Al<sub>2</sub>InN<sub>4</sub>Sc in C2/m, external pressure of 4 GPa by r²SCAN → calculated min. direct gap 2.496 eV
Cd3Zn2Te5 in I-4m2 by LDA → calculated min. direct gap 0.515 eV [experiment: Zn0.40Cd0.60Te (alloy, F-43m): band gap 1.84 eV (film, 4.5 K, exciton photoluminescence plus binding energy)]
Hf<sub>3</sub>O<sub>8</sub>Pb in Immm, -2% biaxial strain parallel to (001) by HSE → calculated min. direct gap 3.340 eV
Al<sub>2</sub>SSe<sub>2</sub> in Imm2 by vdW-DF-cx → calculated min. direct gap 2.245 eV
BeCdSe<sub>2</sub> in P-4m2, +0.5% biaxial strain parallel to (001) by HSE → calculated min. direct gap 2.506 eV
C40 CrSi<sub>2</sub>, external pressure of 15 GPa by evGW@r2SCAN → calculated min. direct gap 0.933 eV [experiment: CrSi2 (P6222) at ambient pressure: smallest direct gap 0.67 eV (optical absorption)]
Ga2PBi in P-4m2, on the lattice of Ga2PSb by LC-ωPBE → calculated min. direct gap 4.495 eV
ZnTiO3 in P-1 by HISS → calculated min. direct gap 6.019 eV [experiment: ZnTiO3 (R-3): band gap 3.06 eV]
LaNb<sub>2</sub>O<sub>8</sub>Y in I-4 by evGW0@r2SCAN → calculated min. direct gap 6.276 eV
KTe in Pbam, -1.6% biaxial strain parallel to (001) by DD-PBE0 → calculated min. direct gap 1.802 eV
Be<sub>4</sub>OSe<sub>3</sub> in P-43m by HSE → calculated min. direct gap 2.619 eV
ordered MgSe<sub>0.5</sub>Te<sub>0.5</sub> in P3m1, external pressure of 4.5 GPa by HSE → calculated min. direct gap 2.863 eV
MgSbSe2I in C2/m, +1.6% uniaxial strain along [100], other dimensions held by PBEsol+D3(BJ) → calculated min. direct gap 1.226 eV
KNaPRb in F-43m by SCAN+rVV10 → calculated min. direct gap 1.568 eV
ordered GaP<sub>0.5</sub>Sb<sub>0.5</sub> in Pmc2<sub>1</sub>, lattice parameters set to Al<sub>2</sub>PSb values by r2SCAN0 → calculated min. direct gap 1.680 eV
In<sub>2</sub>S<sub>4</sub>Te in C2/m, (001) plane strained biaxially by -2.25%, remaining dimensions unchanged by RS-DDH → calculated min. direct gap 2.164 eV